crystal  space group  system  functional  remark  result  experiment
BiO₂ScSe  I4mm, tetragonal  -  revPBE  -  harmonic average of the effective mass of holes over crystal directions 0.458 m_e  -
Ga  Cmce, orthorhombic  (001)-plane biaxial strain: -2.4%  LDA  -  calculated energy band gap 0.00 eV  unstrained Ga (Cmce): band gap 0 eV (a metal, no gap)
Sr₂ZrRuO₆ (strontium zirconium ruthenium oxide)  P4/mmm, tetragonal  -  r2SCAN+rVV10  not the ground state  net magnetic moment μ 0.21 μ_B/atom  -
CuSc₂Al₃O₈ (copper scandium aluminum oxide)  P1, triclinic  -  r2SCAN  -  CBM effective mass 0.58 m_e  -